PET-MAD-S 1.6 (machine-learned potential) run on orthorhombic BiLi₂Cs [Pmmn, #59] finished: volume = 34 Å³ per atom
DFT-HSE06 run on rhombohedral AlLuO₃ [R3̄c, #167] finished: calculated lowest direct bandgap = 6.969 eV
r2SCAN+SOC run on LiAgCdSiSe3Te [P1] finished: formation energy from the elements = -0.6 eV per atom
B3PW91 run on chalcopyrite GaAgSe₂ [I4̄2d, #122], under an applied pressure of 3 GPa finished: calculated VBM–CBM gap = 1.8 eV; vs observed: GaAgSe2 (I-42d) at ambient pressure: band gap 1.76 eV (powder, room-temperature reflectance)
DFT-r2SCAN run on tetragonal Zn₂PdY₃ [P4/mmm, #123] (remark: without LO-TO splitting) finished: highest Γ-point phonon frequency = 172 cm-1
EAM (force field) run on tetragonal NiPtCo₂ [I4/mmm, #139], (100) plane strained biaxially by -3%, remaining dimensions unchanged finished: strain-induced change in total energy = 29.72 meV per atom, half-trace of the in-plane stress tensor (compression negative) = -14.53 GPa
TASK run on orthorhombic ZnHg₂PbS₄ [Pmm2, #25] finished: calculated VBM–CBM gap = 1.4 eV
DFT-r2SCAN run on tetragonal ZrO₂ [P4₂/nmc, #137], under an applied pressure of 5 GPa finished: elastic modulus C33 = 347.0 GPa, elastic modulus C44 = 46.00 GPa, Poisson's ratio from the Hill-averaged bulk and shear moduli = 0.315, polycrystalline P-wave velocity = 7.354 km/s, shear sound speed (polycrystalline) = 3.822 km/s, elastic Debye temperature θD = 572.1 K; vs observed: ZrO2 (P42/nmc) at ambient pressure: Poisson's ratio 0.31 (298 K, partially stabilised with 3 mol% Y2O3); ZrO2 (phase not stated) at ambient pressure: longitudinal speed of sound 7020 m/s (ceramic, sample density 5.70 g/cm3), transverse speed of sound 3660 m/s, or 3.66 km/s (ceramic, sample density 5.70 g/cm3)
TASK run on orthorhombic Sn₃CdO₄ [Pmm2, #25] (remark: doubtful: the gap is so narrow that the bands may be inverted) finished: conduction-band effective mass = 0.39 m₀
DFT-r2SCAN run on monoclinic CaSrBa₂Se₄ [P2/m, #10] finished: formation energy from the elements = -2.3 eV per atom
DFT-PBEsol run on hexagonal Ti₄C₂SiSn [P6̄m2, #187] finished: DOS within ~0.2 eV of EF = 0.400 states/eV per atom, modulus of rigidity (Hill average) = 115.7 GPa, Young's modulus E in the Hill approximation = 280.2 GPa, elastic modulus C11 = 303.7 GPa, elastic modulus C12 = 77.91 GPa, elastic modulus C13 = 96.67 GPa
PET-OMat-S (machine-learned potential) run on trigonal Al₄AsSb₃ [P3m1, #156], uniaxial [0001] strain of -1.5% finished: strain-induced change in total energy = 1.893 meV per atom, uniaxial stress σ (positive in tension) = -1.449 GPa
GFN1-xTB (tight binding) run on rhombohedral In₅NP₂As₂ [R3m, #160], under an applied pressure of 3 GPa (remark: without LO-TO splitting) finished: highest Γ-point phonon frequency = 459 cm-1
DFT-PBEsol run on orthorhombic Ta₂BaO₆ [Pbam, #55] finished: lowest q = 0 optical phonon frequency ν_opt (minus sign if imaginary) = 51.45 cm-1, ⟨ε∞⟩ = 4.955, direction-averaged n(0) = 2.226
PET-OMAD-S (machine-learned potential) run on tetragonal Hf₃SiO₈ [I4̄2m, #121], cell parameters taken from Hf₃GeO₈ (remark: without LO-TO splitting) finished: highest Γ-point phonon frequency = 808 cm-1
DFT-PBEsol run on tetragonal NiFeHf₄ [P4/mmm, #123] finished: volume = 17 Å³ per atom
DFT-r2SCAN run on orthorhombic VHf₃Si₂ [Cmmm, #65] (remark: doubtful: the average over energy may be far from the value at the Fermi level itself, and can even change the other way) finished: DOS within ~0.4 eV of EF = 0.634 states/eV per atom
DFT-PBEsol run on cubic ZnCdCs₂F₆ [Fm3̄m, #225] finished: modulus of rigidity (Hill average) = 30.74 GPa, Young's modulus E in the Hill approximation = 80.35 GPa, elastic modulus C11 = 111.2 GPa, elastic modulus C12 = 48.48 GPa, elastic modulus C44 = 30.32 GPa, highest zone-center phonon frequency of the computed cell = 447.0 cm-1
mBEEF run on rhombohedral PbCd₃Se₄ [R3m, #160] finished: formation energy from the elements = -0.6 eV per atom
DFT-r2SCAN run on Ti2MnFePt4 [Cmmm] finished: volume = 15 Å³ per atom
OFR2 run on FeCoNi2 [P4/mmm], -1% biaxial strain in the (001) plane finished: net spin moment = 1.4 μB per atom
rVV10 run on orthorhombic Hg₅ZnTe₆ [I222, #23] finished: DOS within ~0.4 eV of EF = 0.094 states/eV per atom
PET-OMat-S (machine-learned potential) run on triclinic In₂MgSe₂Te₂ [P1, #1] finished: volume = 33 Å³ per atom
DFT-r2SCAN run on MgLuZn [P-62m] finished: bulk modulus K = 63 GPa